DFT results

Q: What does rigid-ion Morse (force field) give for SrCaSn2O6 (P4/mmm)?
A: The frequency of the lowest Γ-point optical mode (negative values denote imaginary frequencies) is -36.22 cm⁻¹.

Task: estimate the HSE06@PBE result for Ga5AlP4As2 (P3m1).
Answer: calculated smallest direct gap 1.558 eV

Task: estimate the MEAM (force field) result for fluorite-type PtAl2 (Fm-3m) (-2% biaxial strain in the (001) plane).
Answer: frequency of the lowest Γ-point optical mode (negative values denote imaginary frequencies) 167.9 cm⁻¹

Task: estimate the DFT (LDA) result for NbTi3Si4 (Pmmm) (+1.5% biaxial strain in the (100) plane, other dimensions held).
Answer: density of states N(E) averaged over approximately EF ± 0.2 eV 0.582 states/eV per atom, strain energy Es 6.651 meV atom⁻¹ and direction-averaged in-plane stress σip (positive for tension) 4.804 GPa

Task: estimate the optB86b-vdW result for Ba2ZrTiO6 (Pmm2) (P = 3 GPa).
Answer: calculated smallest direct gap 2.715 eV

Q: What does DFT-PBEsol give for In2GaAl2P5 (R3m) (uniaxial [1-100] strain of +2.4%)?
A: The frequency of the lowest Γ-point optical mode (negative values denote imaginary frequencies) is 41.79 cm⁻¹.

Q: What does PBE+U give for rhodochrosite (MnCO3) (uniaxial [11-20] strain of -0.5%)?
A: The net magnetization is 0.00 μ_B/atom.

Task: estimate the PBE+U result for Tl3CoF6 (I4/mmm).
Answer: net magnetization 0.00 μ_B/atom

Task: estimate the revPBE+D3(BJ) result for Sn3Si2Ge5 (R3m).
Answer: density of states N(E) averaged over approximately EF ± 0.2 eV 0.060 states/eV per atom

Q: What does DFT-PBEsol give for SrFeCO2 (P4/mmm) (-1.2% (100) biaxial strain)?
A: The net magnetization is 0.33 μ_B/atom.

Task: estimate the HSE06@PBE result for MgCdZn2Se4 (P3m1).
Answer: calculated VBM–CBM gap 1.75 eV

Task: estimate the DFT-PBE result for PtPdAu6 (P4/mmm) (-2.4% (001) biaxial strain) (remark: doubtful).
Answer: strain energy Es 5.881 meV atom⁻¹

Q: What does PBE+D3(BJ) give for ZrPtS2Se2 (C2/m) (+1% biaxial strain in the (100) plane, other dimensions held)?
A: The strain energy Es is 1.508 meV atom⁻¹ and the direction-averaged in-plane stress σip (positive for tension) is 1.339 GPa.

Q: What does DFT-PBEsol give for CdZnW2O8 (P2) (-0.8% (100) biaxial strain) (remark: doubtful)?
A: The effective mass of electrons is 1.69 m₀.

Task: estimate the DFT (LDA) result for SrHfCo2Ga10 (Pmmm).
Answer: atomic volume 16.0 Å³ per atom

Q: What does DFT (LDA) give for MoP (P-6m2) (-2.25% (0001) biaxial strain) (remark: without LO-TO splitting)?
A: The top zone-centre optical mode is 440 cm⁻¹.
Experimentally, unstrained MoP (P-6m2) has a highest zone-centre phonon of 409 cm⁻¹ (single crystal, Raman at room temperature).